Simulation summary

MgGeS2 (R-3m, rhombohedral)
functional: a fit to the RPA's screening (on r2SCAN's bands)
inverse range of the screening: 1.26 Å⁻¹

Cs5Sc2Te4(0001) slab (P-3m1, trigonal)
functional: r2SCAN+rVV10
surface energy: 0.13 J/m²

Mg12Pt9Zn4 (F-43m, cubic), neutral v_{Pt} defect
functional: r2SCAN
change of the net moment by a vacancy: 0.00 μB

(H3O)8NiSn3Cl24·32H2O (P-1, triclinic)
functional: an optimally tuned hybrid (PBE-based)
tuned share of exact exchange at short range: 47.6 %
spread of the Wannier function that it's tuned on: 1.38 Å²

TiO2 (titania) (P-1, triclinic)
functional: r2SCAN
formation energy: -3.24 eV per atom
experiment: TiO2 (phase not stated): formation enthalpy = -944.7 kJ/mol (298 K)

In2GaAlN4 (R3m, rhombohedral)
functional: the study of doping limits (r2SCAN+rVV10, against HSE06's band edges)
p-type doping limit above the valence-band top: 0.67 eV
n-type doping limit below the conduction-band bottom: -1.74 eV

Zn5Te4S (Imm2)
functional: HSEsol
theoretical least direct gap: 1.90 eV
theoretical band gap with spin-orbit coupling: 1.70 eV
density: 5.54 g/cm³
energy above competing phases: 30 meV/atom

TiNi (Pnma)
functional: r2SCAN
bulk modulus: 152 GPa
experiment: TiNi (B2, Pm-3m): bulk modulus = 140 GPa

Al5P3Te3 (P63, hexagonal)
functional: r2SCAN
magnetic moment: 0.00 μB per atom

YAlO3 (yttrium orthoaluminate) (R-3c, rhombohedral)
functional: r2SCAN
remark: without LO-TO splitting
highest zone-center phonon: 778 cm⁻¹

Zr3RuOs2B3(3 1 1) slab (Pmma, orthorhombic)
functional: r2SCAN
work function: 4.12 eV

Heusler MgNi2In (Fm-3m), (221) surface, no spin
functional: r2SCAN
surface energy: 1.44 J/m²

Ni3Si (trinickel silicide) (P63/mmc, hexagonal)
functional: r2SCAN
bulk modulus: 240 GPa

Mn6AlSi (P4/mmm, tetragonal)
functional: r2SCAN with the RPA's correction
mean energy of a set of vacancies with the RPA's correction: 1.95 eV

ordered PdTe1.5Se0.5(0001) slab (P-3m1, trigonal)
functional: r2SCAN
surface energy: 0.17 J/m²

LaGaO3 (lanthanum gallate) (P4/mbm, tetragonal)
functional: r2SCAN
volume: 11.8 Å³ per atom
experiment: LaGaO3 (Pnma): volume = 11.78 Å³/atom (diffraction)

Li2Ni3FeSc2O8 (C2), neutral Ni vacancy, Ni-rich
functional: r2SCAN+U
formation energy: 0.52 eV

ThSe (thorium monoselenide) (I41md, tetragonal), (1 0 1) surface
functional: r2SCAN+rVV10
surface energy: 1.19 J/m²

Cu2ZnSiS4 (copper zinc silicon sulfide) (Cmcm, orthorhombic)
functional: r2SCAN
density: 3.83 g/cm³
energy above competing phases: 57 meV/atom
cohesive energy: 3.84 eV/atom
experiment: Cu2ZnSiS4 (α, orthorhombic): density = 3.964 g/cm³ (X-ray density)

Al4Ge3O12 (C2/m)
functional: HSE06
theoretical least direct gap: 4.84 eV

Li6Nb5WOF35(0 0 1) slab (P1, triclinic)
functional: r2SCAN+rVV10
remark: from the mean of two unlike faces
semilocal ionisation energy: 10.15 eV
semilocal electron affinity: 5.68 eV

CsNi25Sn5Te10 (P4/m, tetragonal)
functional: r2SCAN+rVV10, for its lowest face
surface energy: 0.14 J/m²
work function: 2.88 eV

KNaHgTe (F-43m, cubic)
functional: r2SCAN+rVV10
formation energy: -0.81 eV per atom

Mg3In6SnTe6I8 (P3m1, trigonal)
functional: r2SCAN+rVV10
density: 5.13 g/cm³
energy above competing phases: 10 meV/atom
cohesive energy: 2.88 eV/atom

CuMo3Te4(0 0 1) slab (P-1, triclinic), slab: large
functional: r2SCAN
adsorption energy of H by r2SCAN: 0.43 eV
adsorption energy of S by r2SCAN: 0.19 eV
adsorption energy of H less that of S by r2SCAN: 0.24 eV

GeTe (germanium monotelluride) (R-3m, rhombohedral)
functional: r2SCAN
volume: 30.0 Å³ per atom
experiment: GeTe (Fm-3m): volume = 27.27 Å³/atom (diffraction)

FeCo2BeSi2 (Cmmm, orthorhombic), H_{i} defect
functional: r2SCAN
binding energy of one added H atom: -0.54 eV
volume that one added H atom takes up: 2.3 Å³
change of the cell's net moment with one H atom added: 0.82 μB

Ba2Ca3Sb3 (P63/mcm, hexagonal)
functional: r2SCAN+rVV10
formation energy: -1.15 eV per atom

Rb24La7ReO24 (Pm, monoclinic)
functional: r2SCANh
theoretical band gap with spin-orbit coupling: 0.74 eV
density: 4.28 g/cm³
energy above competing phases: 125 meV/atom

InSCl(11-20) slab (R3m, rhombohedral)
functional: r2SCAN+rVV10
surface energy: 0.48 J/m²

CsSnTe2 (P4/nmm, tetragonal)
functional: r2SCAN+rVV10
magnetic moment: 0.00 μB per atom

alpha-strontium metatantalate
functional: r2SCAN
theoretical band gap: 3.83 eV
experiment: band gap = 4.4 eV (orthorhombic)